Within LDA, the (100) surface of CaMn2Ge2 [I4/mmm] (3.9 Å film) is found to have a computed energy band gap of 0.0 eV.
Within HSE06@PBE, Cd6SSe2Te3 [Cm] is found to have a computed energy band gap of 1.2 eV.
Within PBEsol, the Co2Cu3 (001) surface [Immm] (film 12.6 angstroms in thickness) is found to have a computed energy band gap of 0.0 eV.
Within HSE06, the PbSSeSn (11-20) surface [R3m] (film 8.4 angstroms in thickness) is found to have a computed energy band gap of 1.4 eV.
ordered Si0.375Ge0.625 [P-43m] was studied in LAK, where its computed energy band gap equals 1.0 eV.
Within PBE, Al2O3 [R3m] is found to have a computed energy band gap of 4.3 eV. Measurements on Al2O3 (α, R-3c) find a band gap of 8.8 eV (direct).
Within PBE0@PBE, Br3In4N3 [Cm] is found to have a computed energy band gap of 0.7 eV.
An atomically thin sheet of boron nitride (BN) [P-6m2] (2 monolayers) was studied in LDA, where its computed energy band gap equals 4.3 eV. Experiment gives BN (P-6m2) an optical gap of 5.83 eV (film, 1 layer, UV-vis absorption).
Within r²SCAN, the CHf2Si (100) surface [Pmn21] (film 9.6 angstroms in thickness) is found to have a computed energy band gap of 0.0 eV.
A sheet of Sb3Ga3Se6TeS2 was studied in HSE06@PBE, where its computed energy band gap equals 0.8 eV.
Within r²SCAN, an atomically thin sheet of Bi4Sb2Se9 is found to have a computed energy band gap of 0.9 eV.
the Pb2Pd (100) surface [I4/mcm] (film 10.5 angstroms in thickness) was studied in PBEsol, where its computed energy band gap equals 0.0 eV. Measurements on bulk Pb2Pd (C16, I4/mcm) find a band gap of 0 eV (a metal, no gap).